Simulation summary

According to r2SCAN, Y<sub>3</sub>Al<sub>2</sub>Si<sub>2</sub> (space group Immm, no. 71) has a Pugh's ratio B/G of 1.36, a longitudinal speed of sound of 6.37 km s⁻¹, a sound velocity v<sub>T</sub> (shear mode) of 3.88 km s⁻¹, an average sound speed v<sub>avg</sub> of 4.29 km s⁻¹, a Debye temperature θ<sub>D</sub> of 455 K and a minimum lattice thermal conductivity of 1.0 W/m·K.

According to r2SCAN, TiVMoRh (space group F-43m, no. 216) (remark: metallic, and in good metals electrons carry most of the heat) has a Pugh's ratio B/G of 2.25, a longitudinal speed of sound of 6.44 km s⁻¹, a sound velocity v<sub>T</sub> (shear mode) of 3.41 km s⁻¹, an average sound speed v<sub>avg</sub> of 3.81 km s⁻¹, a Debye temperature θ<sub>D</sub> of 466 K and a minimum lattice thermal conductivity of 1.2 W/m·K.

According to r2SCAN, La2IrGa2 (space group C2/m) (remark: metallic, and in good metals electrons carry most of the heat) has a Pugh's ratio B/G of 3.27, a longitudinal speed of sound of 3.45 km s⁻¹, a sound velocity v<sub>T</sub> (shear mode) of 1.61 km s⁻¹, an average sound speed v<sub>avg</sub> of 1.81 km s⁻¹, a Debye temperature θ<sub>D</sub> of 184 K and a minimum lattice thermal conductivity of 0.43 W/m·K.

At the r2SCAN level, Ca<sub>3</sub>SnH<sub>2</sub> (space group Cmcm, no. 63) shows a Pugh's ratio B/G of 1.40, a longitudinal speed of sound of 4.98 km s⁻¹, a sound velocity v<sub>T</sub> (shear mode) of 3.01 km s⁻¹, an average sound speed v<sub>avg</sub> of 3.33 km s⁻¹, a Debye temperature θ<sub>D</sub> of 354 K and a minimum lattice thermal conductivity of 0.78 W/m·K.

According to r²SCAN+rVV10, La8Bi4AsTe3 (space group R-3m) (remark: metallic, and in good metals electrons carry most of the heat) has a Pugh's ratio B/G of 1.81, a longitudinal speed of sound of 3.73 km s⁻¹, a sound velocity v<sub>T</sub> (shear mode) of 2.11 km s⁻¹, an average sound speed v<sub>avg</sub> of 2.34 km s⁻¹, a Debye temperature θ<sub>D</sub> of 214 K and a minimum lattice thermal conductivity of 0.42 W/m·K.

According to r2SCAN, Ga<sub>4</sub>SnS<sub>7</sub> (space group Pc, no. 7) has a Pugh's ratio B/G of 1.68, a longitudinal speed of sound of 4.10 km s⁻¹, a sound velocity v<sub>T</sub> (shear mode) of 2.36 km s⁻¹, an average sound speed v<sub>avg</sub> of 2.62 km s⁻¹, a Debye temperature θ<sub>D</sub> of 273 K and a minimum lattice thermal conductivity of 0.60 W/m·K.

According to r2SCAN, KAl(NH<sub>2</sub>)<sub>4</sub> (space group C222<sub>1</sub>, no. 20) has a Pugh's ratio B/G of 1.92, a longitudinal speed of sound of 4.29 km s⁻¹, a sound velocity v<sub>T</sub> (shear mode) of 2.38 km s⁻¹, an average sound speed v<sub>avg</sub> of 2.65 km s⁻¹, a Debye temperature θ<sub>D</sub> of 365 K and a minimum lattice thermal conductivity of 1.1 W/m·K.

According to r²SCAN+U, MgNb2V2O8 (space group C2) has a Pugh's ratio B/G of 2.25, a longitudinal speed of sound of 5.89 km s⁻¹, a sound velocity v<sub>T</sub> (shear mode) of 3.11 km s⁻¹, an average sound speed v<sub>avg</sub> of 3.48 km s⁻¹, a Debye temperature θ<sub>D</sub> of 442 K and a minimum lattice thermal conductivity of 1.2 W/m·K.

At the r²SCAN+rVV10 level, Pr<sub>6</sub>RuBr<sub>10</sub> (space group P-1, no. 2) shows a Pugh's ratio B/G of 1.88, a longitudinal speed of sound of 2.53 km s⁻¹, a sound velocity v<sub>T</sub> (shear mode) of 1.41 km s⁻¹, an average sound speed v<sub>avg</sub> of 1.57 km s⁻¹, a Debye temperature θ<sub>D</sub> of 144 K and a minimum lattice thermal conductivity of 0.28 W/m·K.

At the r2SCAN level, Ti6PtAl2 (space group P-62m) (remark: metallic, and in good metals electrons carry most of the heat) shows a Pugh's ratio B/G of 1.96, a longitudinal speed of sound of 6.15 km s⁻¹, a sound velocity v<sub>T</sub> (shear mode) of 3.39 km s⁻¹, an average sound speed v<sub>avg</sub> of 3.77 km s⁻¹, a Debye temperature θ<sub>D</sub> of 439 K and a minimum lattice thermal conductivity of 1.1 W/m·K.

According to r2SCAN, SrPdIn (space group P-62m, no. 189) (remark: metallic, and in good metals electrons carry most of the heat) has a Pugh's ratio B/G of 2.99, a longitudinal speed of sound of 3.49 km s⁻¹, a sound velocity v<sub>T</sub> (shear mode) of 1.68 km s⁻¹, an average sound speed v<sub>avg</sub> of 1.89 km s⁻¹, a Debye temperature θ<sub>D</sub> of 193 K and a minimum lattice thermal conductivity of 0.45 W/m·K.

According to r2SCAN, CuNi<sub>4</sub>InSe<sub>8</sub> (space group F-43m, no. 216) (remark: metallic, and in good metals electrons carry most of the heat) has a Pugh's ratio B/G of 3.00, a longitudinal speed of sound of 4.32 km s⁻¹, a sound velocity v<sub>T</sub> (shear mode) of 2.08 km s⁻¹, an average sound speed v<sub>avg</sub> of 2.33 km s⁻¹, a Debye temperature θ<sub>D</sub> of 256 K and a minimum lattice thermal conductivity of 0.64 W/m·K.

At the r2SCAN level, KCr3S5 (space group C2/m) shows a Pugh's ratio B/G of 1.53, a longitudinal speed of sound of 5.63 km s⁻¹, a sound velocity v<sub>T</sub> (shear mode) of 3.32 km s⁻¹, an average sound speed v<sub>avg</sub> of 3.68 km s⁻¹, a Debye temperature θ<sub>D</sub> of 409 K and a minimum lattice thermal conductivity of 0.95 W/m·K.

At the r²SCAN+U level, spinel CoFe2O4 (space group Fd-3m) shows a Pugh's ratio B/G of 2.56, a longitudinal speed of sound of 7.34 km s⁻¹, a sound velocity v<sub>T</sub> (shear mode) of 3.72 km s⁻¹, an average sound speed v<sub>avg</sub> of 4.17 km s⁻¹, a Debye temperature θ<sub>D</sub> of 562 K and a minimum lattice thermal conductivity of 1.7 W/m·K.

According to r2SCAN, NbW<sub>4</sub>Mo (space group C2/m, no. 12) (remark: metallic, and in good metals electrons carry most of the heat) has a Pugh's ratio B/G of 2.13, a longitudinal speed of sound of 5.43 km s⁻¹, a sound velocity v<sub>T</sub> (shear mode) of 2.92 km s⁻¹, an average sound speed v<sub>avg</sub> of 3.26 km s⁻¹, a Debye temperature θ<sub>D</sub> of 384 K and a minimum lattice thermal conductivity of 0.98 W/m·K.

At the r2SCAN level, HfFeCoB<sub>2</sub> (space group I-4m2, no. 119) (remark: metallic, and in good metals electrons carry most of the heat) shows a Pugh's ratio B/G of 1.49, a longitudinal speed of sound of 6.37 km s⁻¹, a sound velocity v<sub>T</sub> (shear mode) of 3.79 km s⁻¹, an average sound speed v<sub>avg</sub> of 4.20 km s⁻¹, a Debye temperature θ<sub>D</sub> of 574 K and a minimum lattice thermal conductivity of 1.6 W/m·K.

At the r2SCAN level, MgPd2F8 (space group C2/m) shows a Pugh's ratio B/G of 2.35, a longitudinal speed of sound of 4.50 km s⁻¹, a sound velocity v<sub>T</sub> (shear mode) of 2.35 km s⁻¹, an average sound speed v<sub>avg</sub> of 2.63 km s⁻¹, a Debye temperature θ<sub>D</sub> of 338 K and a minimum lattice thermal conductivity of 0.96 W/m·K.

At the r²SCAN+rVV10 level, SrNi<sub>4</sub>Bi<sub>12</sub> (space group Im-3, no. 204) (remark: metallic, and in good metals electrons carry most of the heat) shows a Pugh's ratio B/G of 2.83, a longitudinal speed of sound of 3.14 km s⁻¹, a sound velocity v<sub>T</sub> (shear mode) of 1.54 km s⁻¹, an average sound speed v<sub>avg</sub> of 1.73 km s⁻¹, a Debye temperature θ<sub>D</sub> of 173 K and a minimum lattice thermal conductivity of 0.39 W/m·K.

At the r2SCAN level, Sc<sub>3</sub>Ta<sub>2</sub>C<sub>4</sub> (space group C2/m, no. 12) (remark: metallic, and in good metals electrons carry most of the heat) shows a Pugh's ratio B/G of 1.34, a longitudinal speed of sound of 6.63 km s⁻¹, a sound velocity v<sub>T</sub> (shear mode) of 4.06 km s⁻¹, an average sound speed v<sub>avg</sub> of 4.48 km s⁻¹, a Debye temperature θ<sub>D</sub> of 561 K and a minimum lattice thermal conductivity of 1.4 W/m·K.

At the r2SCAN level, Ba<sub>4</sub>Nb<sub>2</sub>WO<sub>12</sub> (space group R3m, no. 160) shows a Pugh's ratio B/G of 1.90, a longitudinal speed of sound of 5.43 km s⁻¹, a sound velocity v<sub>T</sub> (shear mode) of 3.02 km s⁻¹, an average sound speed v<sub>avg</sub> of 3.36 km s⁻¹, a Debye temperature θ<sub>D</sub> of 412 K and a minimum lattice thermal conductivity of 1.1 W/m·K.

According to r2SCAN, ScNi2Sn (space group P63/mmc) (remark: metallic, and in good metals electrons carry most of the heat) has a Pugh's ratio B/G of 2.39, a longitudinal speed of sound of 5.31 km s⁻¹, a sound velocity v<sub>T</sub> (shear mode) of 2.75 km s⁻¹, an average sound speed v<sub>avg</sub> of 3.08 km s⁻¹, a Debye temperature θ<sub>D</sub> of 368 K and a minimum lattice thermal conductivity of 0.97 W/m·K.

According to r²SCAN+rVV10, tellurium dioxide (TeO<sub>2</sub>) (space group C2/c, no. 15) has a Pugh's ratio B/G of 1.47, a longitudinal speed of sound of 3.52 km s⁻¹, a sound velocity v<sub>T</sub> (shear mode) of 2.10 km s⁻¹, an average sound speed v<sub>avg</sub> of 2.33 km s⁻¹, a Debye temperature θ<sub>D</sub> of 279 K and a minimum lattice thermal conductivity of 0.70 W/m·K. In experiments on TeO2 (P41212), the transverse speed of sound is 0.617 km/s (slow shear mode). In experiments on TeO2 (P43212), the mean speed of sound is 1.907 km/s (single crystal, 303 K). In experiments on TeO2 (amorphous), the Debye temperature is 249 K (298 K, from elastic constants, sound velocity). In experiments on TeO2 (tetragonal, P41212), the longitudinal speed of sound is 3.512 km/s (298 K, Hill average from single-crystal constants, ultrasonic pulse).

At the r2SCAN level, CeNi<sub>2</sub>Al<sub>5</sub> (space group Immm, no. 71) (remark: metallic, and in good metals electrons carry most of the heat) shows a Pugh's ratio B/G of 1.47, a longitudinal speed of sound of 6.26 km s⁻¹, a sound velocity v<sub>T</sub> (shear mode) of 3.74 km s⁻¹, an average sound speed v<sub>avg</sub> of 4.14 km s⁻¹, a Debye temperature θ<sub>D</sub> of 483 K and a minimum lattice thermal conductivity of 1.2 W/m·K.

According to r2SCAN, cesium superoxide (CsO<sub>2</sub>) (space group C2/m, no. 12) has a Pugh's ratio B/G of 2.49, a longitudinal speed of sound of 2.84 km s⁻¹, a sound velocity v<sub>T</sub> (shear mode) of 1.45 km s⁻¹, an average sound speed v<sub>avg</sub> of 1.63 km s⁻¹, a Debye temperature θ<sub>D</sub> of 169 K and a minimum lattice thermal conductivity of 0.39 W/m·K.

According to r2SCAN, zinc silicon arsenide (ZnSiAs<sub>2</sub>) (space group R3m, no. 160) (remark: metallic, and in good metals electrons carry most of the heat) has a Pugh's ratio B/G of 1.92, a longitudinal speed of sound of 5.04 km s⁻¹, a sound velocity v<sub>T</sub> (shear mode) of 2.79 km s⁻¹, an average sound speed v<sub>avg</sub> of 3.11 km s⁻¹, a Debye temperature θ<sub>D</sub> of 332 K and a minimum lattice thermal conductivity of 0.76 W/m·K. Experiment gives ZnSiAs2 (I-42d) a Debye temperature of 347 K (calorimetric, specific heat).

According to r2SCAN, Sc<sub>4</sub>Ru<sub>5</sub>Sn (space group P4/mmm, no. 123) (remark: metallic, and in good metals electrons carry most of the heat) has a Pugh's ratio B/G of 2.23, a longitudinal speed of sound of 5.61 km s⁻¹, a sound velocity v<sub>T</sub> (shear mode) of 2.97 km s⁻¹, an average sound speed v<sub>avg</sub> of 3.32 km s⁻¹, a Debye temperature θ<sub>D</sub> of 390 K and a minimum lattice thermal conductivity of 1.0 W/m·K.

At the r2SCAN level, Ba<sub>2</sub>MgPd<sub>3</sub>As<sub>4</sub> (space group P-4m2, no. 115) (remark: metallic, and in good metals electrons carry most of the heat) shows a Pugh's ratio B/G of 2.08, a longitudinal speed of sound of 4.24 km s⁻¹, a sound velocity v<sub>T</sub> (shear mode) of 2.29 km s⁻¹, an average sound speed v<sub>avg</sub> of 2.56 km s⁻¹, a Debye temperature θ<sub>D</sub> of 273 K and a minimum lattice thermal conductivity of 0.63 W/m·K.

According to r²SCAN+rVV10, C15H11ClO2 (space group P-1) has a Pugh's ratio B/G of 2.11, a longitudinal speed of sound of 3.94 km s⁻¹, a sound velocity v<sub>T</sub> (shear mode) of 2.13 km s⁻¹, an average sound speed v<sub>avg</sub> of 2.37 km s⁻¹, a Debye temperature θ<sub>D</sub> of 334 K and a minimum lattice thermal conductivity of 1.0 W/m·K.

According to r2SCAN, UNi<sub>2</sub>P<sub>2</sub> (space group I4/mmm, no. 139) (remark: metallic, and in good metals electrons carry most of the heat) has a Pugh's ratio B/G of 2.32, a longitudinal speed of sound of 4.67 km s⁻¹, a sound velocity v<sub>T</sub> (shear mode) of 2.44 km s⁻¹, an average sound speed v<sub>avg</sub> of 2.73 km s⁻¹, a Debye temperature θ<sub>D</sub> of 335 K and a minimum lattice thermal conductivity of 0.90 W/m·K.

At the r2SCAN level, Tb<sub>2</sub>Fe<sub>2</sub>Si<sub>2</sub>C (space group C2/m, no. 12) (remark: metallic, and in good metals electrons carry most of the heat) shows a Pugh's ratio B/G of 1.39, a longitudinal speed of sound of 5.32 km s⁻¹, a sound velocity v<sub>T</sub> (shear mode) of 3.22 km s⁻¹, an average sound speed v<sub>avg</sub> of 3.56 km s⁻¹, a Debye temperature θ<sub>D</sub> of 423 K and a minimum lattice thermal conductivity of 1.0 W/m·K.

According to r2SCAN, Ca<sub>5</sub>Ge<sub>3</sub>O<sub>11</sub> (space group P-1, no. 2) has a Pugh's ratio B/G of 2.49, a longitudinal speed of sound of 5.71 km s⁻¹, a sound velocity v<sub>T</sub> (shear mode) of 2.92 km s⁻¹, an average sound speed v<sub>avg</sub> of 3.27 km s⁻¹, a Debye temperature θ<sub>D</sub> of 407 K and a minimum lattice thermal conductivity of 1.1 W/m·K.

At the r2SCAN level, Gd3AlVS7 (space group P63) shows a Pugh's ratio B/G of 1.68, a longitudinal speed of sound of 4.79 km s⁻¹, a sound velocity v<sub>T</sub> (shear mode) of 2.76 km s⁻¹, an average sound speed v<sub>avg</sub> of 3.06 km s⁻¹, a Debye temperature θ<sub>D</sub> of 331 K and a minimum lattice thermal conductivity of 0.75 W/m·K.